the rubidium fluoride RbF in P6_3/mmc, no. 194 was studied in HSE06@PBE, where its calculated band gap equals 6.84 eV. Experimentally, RbF (rocksalt, Fm-3m) has a band gap of 10.5 eV (80 K, direct, Γ15(3/2)-Γ1 interband threshold, optical absorption).

the indium aluminum arsenide In2AlAs3 in P3m1, no. 156 was studied in HSE03, where its calculated smallest direct gap equals 0.874 eV.

the titanium niobium nitride TiNb5N6 in Cmmm, no. 65 was studied in PET-OMAD-S (machine-learned potential), where its lowest optical phonon at the zone centre (negative if imaginary) equals -252.5 cm⁻¹.

Al8C3N4 in R-3m, no. 166 (at 5 GPa) was studied in PBEsol, where its density of states within about 0.4 eV of the Fermi level equals 0.094 states/eV per atom.

In2TeSe in P-6m2, no. 187 (under biaxial strain of +3% in the (0001) plane) was studied in LDA, where its volume equals 32.6 Å³ per atom.

Within PET-OMat-S (machine-learned potential), a two-dimensional structure of tantalum tungsten sulfide TaWS4 (+1.2% equibiaxial in-plane strain) is found to have an energy relative to the unstrained cell of 4.468 meV/atom and a mean in-plane stress, positive in tension of 1.896 N/m.

Within PBEsol, the hafnium selenide HfSe2 in Fm-3m, no. 225 (remark: doubtful: it includes the strain energy of another functional's geometry) is found to have an energy of formation of -0.98 eV per atom.

Within PBEsol, Cs2CuSbF6 in P4/mmm, no. 123 (at 10 GPa) is found to have a lattice constant a of 4.296 Å, a lattice constant c of 8.472 Å, a density of 6.002 g/cm³, a mean distance to the nearest neighbour of 2.266 Å, a longest distance from Cu to its first shell of neighbours of 2.148 Å and a change in volume of -19.38 %.

Ir was studied in r²SCAN, where its density of states within about 0.2 eV of the Fermi level equals 0.878 states/eV per atom, its mean Fermi velocity equals 8.172 10⁵ m/s, its shear modulus (Hill average) equals 239.8 GPa, its Young's modulus (Hill average) equals 594.0 GPa, its elastic constant C11 equals 635.6 GPa and its elastic constant C12 equals 249.9 GPa. Measurements on it find a shear modulus of 209.86 GPa, a Young's modulus of 528 GPa, a C11 of 580 GPa (single crystal, 300 K) and a C12 of 242 GPa (single crystal, 300 K).

Within PBE, the cadmium zinc sulfide CdZn2S3 in P3m1, no. 156 is found to have a volume of 22.0 Å³ per atom.

the barium zirconium niobium oxide Ba3ZrNb2O9 in P4/mmm, no. 123 was studied in MACE-MPA-0 (machine-learned potential), where its volume equals 14.7 Å³ per atom.

Within PBEsol, the aluminum antimonide AlSb (under biaxial strain of +2.4% in the (111) plane) is found to have a volume of 30.4 Å³ per atom. Experimentally, unstrained AlSb (F-43m) has a volume of 28.86 Å³/atom (diffraction).

the manganese oxide Mn6O in P-31m, no. 162 (under uniaxial strain of +1.5% in the [0001] direction, other dimensions fixed) was studied in PBEsol, where its density of states within about 0.2 eV of the Fermi level equals 1.207 states/eV per atom, its energy relative to the unstrained cell equals 3.312 meV/atom and its uniaxial stress, positive in tension equals 6.889 GPa.

Within PBEsol, InAlPSb in R3m, no. 160 (under biaxial strain of -1.2% in the (0001) plane) is found to have a strain normal to the (0001) plane of 0.751 %.

Within MACE-MPA-0 (machine-learned potential), the cadmium nickel oxide CdNiO2 in Fd-3m, no. 227 is found to have a shear modulus (Hill average) of 80.44 GPa, a Young's modulus (Hill average) of 209.0 GPa, an elastic constant C11 of 281.0 GPa, an elastic constant C12 of 119.8 GPa, an elastic constant C44 of 80.36 GPa and a Poisson's ratio (Hill average) of 0.299.

Within PBE, the barium manganese cobalt arsenide BaMnCoAs2 in I-4m2, no. 119 (remark: doubtful) is found to have a density of states within about 0.2 eV of the Fermi level of 0.638 states/eV per atom, a spin polarisation near the Fermi level of 22.50 % and a largest spin moment on one atom of 2.743 μB.

Within PBE, BiFeO2S in P4mm, no. 99 (+1.5% strain applied along the [110] axis) is found to have a mean transverse strain of -0.369 %.

Within EAM (force field), intermetallic CoNiCu in I4mm, no. 107 (-0.5% strain applied along the [110] axis) is found to have a volume of 11.3 Å³ per atom.

HfNiSi in F-43m (-2.25% biaxial strain in the (001) plane, other dimensions held) was studied in PW91, where its calculated smallest direct gap equals 1.079 eV.

Within PBEsol, Cd2SSe in P3m1, no. 156 (at 1.5 GPa) is found to have a change in volume of -2.459 %.

DyLaNi2C4 in Amm2 (+1.2% biaxial strain in the (001) plane) was studied in PBEsol, where its longest distance from Ni to its first shell of neighbours equals 1.978 Å and its strain normal to the (001) plane equals -0.893 %.

Within PBE, Ga2Al2N3As in Pm, no. 6 (-2% strain applied along the [100] axis) is found to have a calculated band gap of 0.00 eV.

TiSe in P63/mmc (-1.2% biaxial strain in the (0001) plane) was studied in PBEsol, where its density of states within about 0.2 eV of the Fermi level equals 0.506 states/eV per atom, its energy relative to the unstrained cell equals 2.640 meV/atom and its mean in-plane stress, positive in tension equals -2.407 GPa.

the zirconium bromide ZrBr3 in P6_3/mcm, no. 193 (under biaxial strain of +0.8% in the (11-20) plane) was studied in optB88-vdW, where its volume equals 31.1 Å³ per atom.

Sr2NbTiO6 in P4/mmm was studied in PBEsol, where its elastic Debye temperature equals 621.6 K.

the aluminum indium oxide AlInO3 in R-3c, no. 167 was studied in PBEsol (remark: doubtful: it includes the strain energy of another functional's geometry), where its energy of formation equals -2.33 eV per atom.

the lithium cobalt tantalum oxide Li2Co3TaO8 in R-3m, no. 166 (-1% strain applied along the [0001] axis) was studied in PBEsol, where its lattice constant a equals 5.784 Å, its lattice constant c equals 13.73 Å, its density equals 6.256 g/cm³, its mean distance to the nearest neighbour equals 1.906 Å, its shortest distance from O to its first shell of neighbours equals 1.892 Å and its longest distance from O to its first shell of neighbours equals 1.993 Å.

Within rev-vdW-DF2, MnTe2 in Pa-3 (+3% biaxial strain in the (110) plane) is found to have a calculated band gap of 0.00 eV.

Within PET-MAD-S 1.6 (machine-learned potential), MgCuNCl in I-4m2, no. 119 is found to have a lowest optical phonon at the zone centre (negative if imaginary) of -163.7 cm⁻¹.

Within PET-OMat-S (machine-learned potential), GeHf2O6 in C222, no. 21 (under biaxial strain of +1.5% in the (100) plane) is found to have an energy relative to the unstrained cell of 2.345 meV/atom and a mean in-plane stress, positive in tension of 1.164 GPa.

Within PET-OMat-S (machine-learned potential), the barium titanium ruthenium oxide Ba2TiRuO6 in P4/mmm, no. 123 (under biaxial strain of +1% in the (100) plane) is found to have a volume of 13.3 Å³ per atom.

Within mBJ, the magnesium cadmium zinc sulfide MgCdZn2S4 in P3m1, no. 156 (under biaxial strain of -1.5% in the (0001) plane) is found to have a hole mass (harmonic mean over directions) of 0.782 m_e.